DFT results

Within PBE0, α-PbO2 (space group Pbcn) (remark: doubtful) is found to have a calculated maximum bandgap in the neighbourhood of the Fermi energy of 0.822 eV and a calculated energy gap between occupied and unoccupied states of 0.822 eV. Experimentally, PbO2 (β, P42/mnm) has an optical gap of 1.7 eV.
A zinc-for-zirconium substitution in ZrS3 (zirconium trisulfide) (space group P21/m, No. 11) (1 in 8) was studied in optPBE-vdW (remark: doubtful), where its calculated maximum bandgap in the neighbourhood of the Fermi energy equals 0.573 eV. As measured, undoped ZrS3 (P21/m) has a band gap of 1.91 eV.
K2InBiCl6 (space group R3, No. 146) was studied in hybrid DFT (HSE06), where its calculated maximum bandgap in the neighbourhood of the Fermi energy equals 3.173 eV and its calculated energy gap between occupied and unoccupied states equals 3.173 eV.
Within DD-PBE0, S substituting for I in CaMn2I6 (space group P-31m) (1 in 18) is found to have a calculated maximum bandgap in the neighbourhood of the Fermi energy of 2.422 eV, a total spin moment per cell of 29 μB and a largest local spin magnetic moment μ_spin of 4.524 μB.
An aluminum-for-zinc substitution in Zn2TiO4 (zinc orthotitanate) (space group Fd-3m, No. 227) (1 in 8) was studied in hybrid DFT (HSE06) (remark: doubtful: the run may have ended in a false, metastable or unconverged electronic or spin state), where its calculated maximum bandgap in the neighbourhood of the Fermi energy equals 2.504 eV and its largest local spin magnetic moment μ_spin equals 0.332 μB. In the lab, undoped Zn2TiO4 (cubic inverse spinel, Fd-3m) shows an optical gap of 3.56 eV (direct Tauc plot, phase assigned within multiphase powder, diffuse reflectance Tauc plot).
A neutral iodine vacancy (site 1 of 3) in Y2H2BrI3 (space group P3m1, No. 156) (32-atom cell) was studied in DD-PBE0, where its calculated maximum bandgap in the neighbourhood of the Fermi energy equals 1.996 eV, its calculated energy gap between occupied and unoccupied states equals 1.522 eV, its total spin moment per cell equals 1 μB and its largest local spin magnetic moment μ_spin equals 0.141 μB.
Yb substituting for Ca in SrCaO4 (space group C2) (1 in 9) was studied in HISS, where its calculated maximum bandgap in the neighbourhood of the Fermi energy equals 2.354 eV and its calculated energy gap between occupied and unoccupied states equals 2.354 eV.
An antimony-for-lead substitution (next to 4 S and 2 Te) in Pb2STe (space group P-1, No. 2) (1 in 16) was studied in hybrid DFT (HSE06), where its calculated maximum bandgap in the neighbourhood of the Fermi energy equals 0.944 eV and its calculated energy gap between occupied and unoccupied states equals 0.000 eV.